Task: estimate the r2SCAN+rVV10 result for AuIrTe4 (P2/m).
Answer: density 9.38 g/cm³, energy above competing phases -24 meV/atom, cohesive energy 3.81 eV/atom and states at Fermi level 0.14 per eV per atom

Q: What does r2SCAN, from the Fermi surface give for L12 NbRu3 (Pm-3m)?
A: The mean plasma frequency is 7.86 eV.

When MgZn3Te4 (alloy, F-43m) is measured, the band gap is 2.4 eV (UV-vis-NIR transmittance).
Q: What does HSE06 give for MgZn3Te4 (I-42m)?
A: The calculated least direct gap is 2.39 eV.

Task: estimate the r2SCAN+rVV10 result for monoclinic Ta₃SBr₇ (Cm).
Answer: density 6.85 g/cm³, energy above competing phases -26 meV/atom and cohesive energy 4.59 eV/atom

Task: estimate the r2SCAN+rVV10 result for the (111) surface of spinel MgSc2Se4 (Fd-3m).
Answer: surface energy 0.83 J/m²

In experiments on LiI (rock-salt, Fm-3m), the bulk modulus is 17.2 GPa.
Task: estimate the r2SCAN+rVV10 result for hexagonal lithium iodide.
Answer: bulk modulus 17 GPa

Q: What does HSE06 give for tetragonal MgHg₄Te₅ (I4̄)?
A: The calculated least direct gap is 0.63 eV.

Experimentally, MoN (P63mc) has a bulk modulus of 345 GPa (powder, synchrotron X-ray diffraction in a diamond anvil cell).
Task: estimate the r2SCAN, Reuss's bound at 300 K result for WC-type molybdenum mononitride (P6̄m2).
Answer: Reuss bulk modulus at 300 K by r2SCAN 352.5 GPa

Q: What does G0W0@r2SCAN, with spin-orbit coupling where it matters, averaged at 300 K, over all directions give for orthorhombic strontium pyroniobate (Sr₂Nb₂O₇) (Cmc2₁)?
A: The mean electron mass by G0W0 is 1.34 mₑ.

Q: What does r2SCAN give for In2Se2S (I41md)?
A: The lattice thermal conductivity along a at 300 K by the Boltzmann equation in r2SCAN is 1.32 W/(m K), the lattice thermal conductivity along b at 300 K by the Boltzmann equation in r2SCAN is 1.32 W/(m K), the lattice thermal conductivity along c at 300 K by the Boltzmann equation in r2SCAN is 1.08 W/(m K), the free path beyond which half of the heat is carried at 300 K by the Boltzmann equation in r2SCAN is 36.1 nm, the mean lattice thermal conductivity with one isotope of each element at 300 K by the Boltzmann equation in r2SCAN is 1.24 W/(m K) and the share of the heat-carrying phonons' scattering that is by four-phonon collisions at 300 K by the Boltzmann equation in r2SCAN is 40.2 %.

Task: estimate the r2SCAN+rVV10 result for tetragonal In₄Sb₃Se (I4̄2m).
Answer: energy of formation -0.21 eV per atom

Q: What does strained cells' stresses (r2SCAN) give for triclinic bismuth triazide (Bi(N₃)₃) (P1̄)?
A: The longitudinal modulus, as AMSET was given it is 35 GPa.

Task: estimate the r2SCAN result for monoclinic VFeAs₂ (P2₁/m).
Answer: shear modulus 75 GPa and Young's modulus 178 GPa

Task: estimate the anisotropic Eliashberg theory in r2SCAN result for YPdAl (Pnma).
Answer: superconducting temperature by anisotropic Eliashberg theory in r2SCAN, with any correction for spin-orbit coupling 0.1 K

Task: estimate the phonons at Γ and the response to a field (r2SCAN) result for cubic Ag₃TaS₄ (P4̄3m).
Answer: static permittivity, as AMSET was given it 4.8 and polar phonon's effective energy 36 meV

Q: What does r2SCAN give for orthorhombic Sc₄BS₃ (Cmmm)?
A: The product of λ and the phonons' mean square energy in r2SCAN, with any correction for spin-orbit coupling is 278 meV² and the logarithmic mean energy of the phonons that couple in r2SCAN, with any correction for spin-orbit coupling is 29.8 meV.

Q: What does r2SCAN give for orthorhombic ThTc₂Al₁₀ (Cmcm)?
A: The density is 5.34 g/cm³, the energy above competing phases is -22 meV/atom, the cohesive energy is 4.64 eV/atom and the states at Fermi level is 0.44 per eV per atom.

Task: estimate the r2SCAN+rVV10 result for orthorhombic RbSn₃As₃ (Pnma).
Answer: shear modulus 17 GPa and Young's modulus 42 GPa

Q: What does r2SCAN give for monoclinic K₂VS₂F (P2/m)?
A: The energy of formation is -1.79 eV per atom.

Q: What does HSE06 give for tetragonal Ba₄Fe₂S₄I₅ (I4/m)?
A: The calculated least direct gap is 2.53 eV.

Task: estimate the HSE06 result for pseudobrookite Sc₂TiO₅.
Answer: lattice thermal conductivity along a at 300 K by the Boltzmann equation in HSE06 9.38 W/(m K), lattice thermal conductivity along b at 300 K by the Boltzmann equation in HSE06 8.29 W/(m K), lattice thermal conductivity along c at 300 K by the Boltzmann equation in HSE06 9.43 W/(m K), free path beyond which half of the heat is carried at 300 K by the Boltzmann equation in HSE06 36.1 nm, mean lattice thermal conductivity with one isotope of each element at 300 K by the Boltzmann equation in HSE06 9.04 W/(m K) and share of the heat-carrying phonons' scattering that is by four-phonon collisions at 300 K by the Boltzmann equation in HSE06 9.0 %

Q: What does DD-r2SCANH with spin-orbit coupling give for monoclinic RbNbCl₆ (C2/c)?
A: The excess of the least direct gap over the band gap by DD-r2SCANH is 0.04 eV.

Q: What does r2SCAN with independent particles and HSE06's gap give for orthorhombic Pb₂Pa₂O₇ (Cmmm) (gap: HSE06, wavelength: 589, thickness: 500)?
A: The spread of the onset of absorption between polarisations is 0.32 eV, the absorption coefficient at 589 nm is 0.00 per μm, the limiting solar efficiency of a film 500 nm thick is 0.0 %, the electronic permittivity by independent particles is 5.18 and the Abbe number is 23.0.

Task: estimate the TASK result for In2SnO4 (Ama2).
Answer: calculated excess of the least direct gap over the band gap in TASK 0.05 eV

Q: What does r2SCAN+rVV10 give for monoclinic Bi₅S₇ (C2/m)?
A: The least plasma energy over polarisations is 1.21 eV, the ratio of the second-greatest to the greatest of the three principal plasma energies is 0.78, the share of sunlight that a flat surface absorbs is 60 %, the transmittance of daylight through a film 10 nm thick is 32 %, the plasmonic quality −ε1/ε2 at 633 nm is 0.00 and the reflectance at 633 nm is 38 %.

Q: What does Meep, on r2SCAN with the gap of HSE06 give for rhombohedral Sr₃LuIrO₆ (R3̄c) (gap: HSE06, wavelength: 285, period: 100, width: 30, height: 150)?
A: The wire-grid extinction ratio at 285 nm is 6.5 dB and the wire-grid transmittance at 285 nm is 81 %.

Task: estimate the r2SCAN result for orthorhombic Fe₃Pb (Pmmn).
Answer: density 10.07 g/cm³, energy above competing phases 319 meV/atom, cohesive energy 3.88 eV/atom and states at Fermi level 0.46 per eV per atom

Task: estimate the r2SCAN result for Hf6N (P-31m).
Answer: density 13.10 g/cm³, energy above competing phases 11 meV/atom, cohesive energy 6.74 eV/atom and states at Fermi level 0.66 per eV per atom

Task: estimate the HSE06 result for cubic TiV₂O₄ (Fd3̄m) (temperature: 300).
Answer: share of the heat-carrying phonons' scattering that is by four-phonon collisions at 300 K by the Boltzmann equation in HSE06 7.6 % and free path beyond which half of the heat is carried at 300 K by the Boltzmann equation in HSE06 83.9 nm

Q: What does r2SCAN+rVV10 give for monoclinic HgAu₂GeTe₃Se (Cm)?
A: The net moment is 0.00 μB per atom.

Q: What does r2SCAN give for trigonal BaLa₂O₂ (P3m1)?
A: The net moment is 0.00 μB per atom.

Task: estimate the DD-r2SCANH result for Na2SO4 (Fd-3m).
Answer: calculated band gap 9.57 eV